Computed values

Q: What does PBE give for LiIr₂Ga (Fm3̄m)?
A: The V/N is 13.2 Å³ per atom.

Q: What does r²SCAN+rVV10 give for K₂Ag₂SnTe₄ (Fmm2)?
A: The V/N is 31.6 Å³ per atom.

Task: estimate the rev-vdW-DF2 result for InSnF₃ (Cm).
Answer: V/N 20.8 Å³ per atom

In the lab, Ag2S (P21/c) shows a volume of 18.93 Å³/atom (diffraction).
Q: What does r2SCAN give for silver(I) sulfide (Pca2₁)?
A: The V/N is 20.9 Å³ per atom.

Q: What does r²SCAN+rVV10 give for MoGeSi (P4/nmm)?
A: The V/N is 14.1 Å³ per atom.

Task: estimate the r2SCAN result for K₁₆Si₇O₁₂ (P4̄3n).
Answer: V/N 19.6 Å³ per atom

Task: estimate the PBEsol result for Pd₂InAl (Fm3̄m).
Answer: V/N 15.7 Å³ per atom

Q: What does r2SCAN give for Cs₂AsF₅ (I4mm)?
A: The V/N is 22.7 Å³ per atom.

As measured, KCuO2 (Cmcm) has a volume of 17.33 Å³/atom (diffraction).
Task: estimate the r2SCAN result for KCuO2 (Cmcm).
Answer: V/N 17.3 Å³ per atom

Q: What does vdW-DF-cx give for RaHgTeS (P6₃mc)?
A: The V/N is 36.0 Å³ per atom.

Q: What does r2SCAN give for Li₂SmCuAs₂ (P6₃mc)?
A: The V/N is 18.9 Å³ per atom.

Q: What does r2SCAN give for BaCaZr₂O₆ (P4₂mc)?
A: The V/N is 13.9 Å³ per atom.

Q: What does PBEsol give for NbFeB₃ (Cmcm)?
A: The V/N is 8.6 Å³ per atom.

Experimentally, TiAg (P4/mmm) has a volume of 17.17 Å³/atom (diffraction).
Task: estimate the r2SCAN result for B11 TiAg (P4/nmm).
Answer: V/N 17.1 Å³ per atom

Q: What does r²SCAN+rVV10 give for Tl₂Se₃(PF₆)₂ (P1̄)?
A: The V/N is 17.4 Å³ per atom.

In experiments on NaAlMo2O8 (C2/c), the volume is 14.07 Å³/atom (diffraction).
Task: estimate the r2SCAN result for sodium aluminum molybdate (P3̄m1).
Answer: V/N 13.9 Å³ per atom

Task: estimate the r2SCAN result for ThRuP (Pnma).
Answer: V/N 19.1 Å³ per atom

Experimentally, SnSe (Fm-3m) has a volume of 27.27 Å³/atom (diffraction).
Task: estimate the r²SCAN+rVV10 result for NaCl-type tin(II) selenide.
Answer: V/N 26.8 Å³ per atom

In the lab, Na2MgPb (P63/mmc) shows a volume of 28.75 Å³/atom (293 K, diffraction).
Q: What does PBEsol give for Na₂MgPb (P6₃/mmc)?
A: The V/N is 28.3 Å³ per atom.

Task: estimate the r²SCAN+rVV10 result for Rb₂Au₃TlSb₂ (R3̄m).
Answer: V/N 30.6 Å³ per atom

Q: What does r²SCAN+rVV10 give for BaCuSeF (P4/nmm)?
A: The V/N is 20.1 Å³ per atom.

Q: What does r2SCAN give for RbC₃ (P3̄m1)?
A: The V/N is 20.2 Å³ per atom.

Q: What does r2SCAN give for SrCaSi₂P₄ (I4̄)?
A: The V/N is 22.3 Å³ per atom.

Task: estimate the r2SCAN result for potassium methanoate (Cmcm).
Answer: V/N 13.7 Å³ per atom

Q: What does r²SCAN+rVV10 give for Cs₂BIBr₆ (C2/c)?
A: The V/N is 35.0 Å³ per atom.

Q: What does r²SCAN+rVV10 give for In₂SeS (R3m)?
A: The V/N is 27.8 Å³ per atom.

Task: estimate the r2SCAN result for ZnTi₂SnO₆ (P3̄).
Answer: V/N 13.2 Å³ per atom

Task: estimate the r2SCAN result for CaHgCl₄ (P2₁/c).
Answer: V/N 28.3 Å³ per atom

Q: What does r2SCAN give for Sr₃UN₄ (Fmm2)?
A: The V/N is 17.6 Å³ per atom.

Q: What does r2SCAN give for TlBa2AgTe4 (I-42m)?
A: The V/N is 34.0 Å³ per atom.

Q: What does PBE give for LiCo₂Se₄ (P3̄m1)?
A: The V/N is 17.3 Å³ per atom.

Task: estimate the r²SCAN+rVV10 result for BaGe₄Si₂ (Cmcm).
Answer: V/N 21.8 Å³ per atom